Computed values

Formula, Symmetry, System, Theory, Remark, Result, lab value
dyscrasite (Ag3Sb), Pmm2, +1% equibiaxial strain in (001), PET-OMAD-S (machine-learned potential), -, strain energy 0.885 meV/atom; average in-plane stress (σxx + σyy)/2 (tensile > 0) 0.738 GPa, -
Ti7CN6, R-3m, -2.4% axial strain in the [0001] direction, PBE, -, mean lateral strain ε_lat 0.619 %, -
ZrTi3Si4, Pmmm, "under uniaxial strain of +2% in the [100] direction, other dimensions fixed", PBEsol, -, mean nearest-neighbor separation 2.656 Å; distance from titanium to the closest atom in its first coordination shell 2.625 Å; maximum first-shell bond length around titanium 2.913 Å, -
GaVSe4, Cmmm, -, PBEsol, -, ΔEf -0.35 eV per atom, -
Tl2Na2PBr, P4mm, on the lattice of Cs2Na2PBr, PBE, -, calculated smallest direct gap 0.492 eV, -
tetragonal PbTiO3, P4mm, +2% biaxial strain in the (001) plane, PET-OMat-S (machine-learned potential), doubtful: it relaxed to a cell whose proportions differ from the given one's by over 8%, volume 13.9 Å3/atom, unstrained PbTiO3 (P4mm): volume = 12.63 Å³/atom (diffraction)
HfAg5Sn2, Pmm2, +1% equibiaxial strain in (100), PBEsol, -, N(E) within ~0.2 eV of EF 0.423 states/eV per atom; strain energy 1.743 meV/atom; average in-plane stress (σxx + σyy)/2 (tensile > 0) 1.459 GPa, -
hafnium diselenide (HfSe2), -, ultrathin sheet, PW91, -, valence band maximum below the vacuum level 5.70 eV, -
CdZnSSe, Cm, -3% equibiaxial strain in (010), PBE, -, volume 24.1 Å3/atom, -
InGa3O6, Cm, +2.25% axial strain in the [010] direction, PBE, -, calculated smallest direct gap 1.554 eV, "In0.5Ga1.5O3 (alloy, monoclinic beta-Ga2O3 type (dominant), C2/m): band gap = 4.55 eV (film)"
Ge7C, P-43m, -, PET-MAD-S 1.6 (machine-learned potential), -, bulk modulus K 81 GPa, -
SnSi4Ge5, I-4m2, -3.6% equibiaxial strain in (001), PBE, -, strain along the (001) plane normal 2.594 %, -
B2 AuMg, Pm-3m, -, MS2, -, N(E) within ~0.2 eV of EF 0.279 states/eV per atom, -
TiWO5, C2, at the lattice parameters of HfWO5, PBEsol, -, me* 1.50 m_e, -
Mn3Pd, P-6m2, -, PET-OMat-S (machine-learned potential), -, ΔEf 0.06 eV per atom, -
Ga4Al2P3Sb3, P-4m2, -, LDA, -, calculated energy gap 0.31 eV, -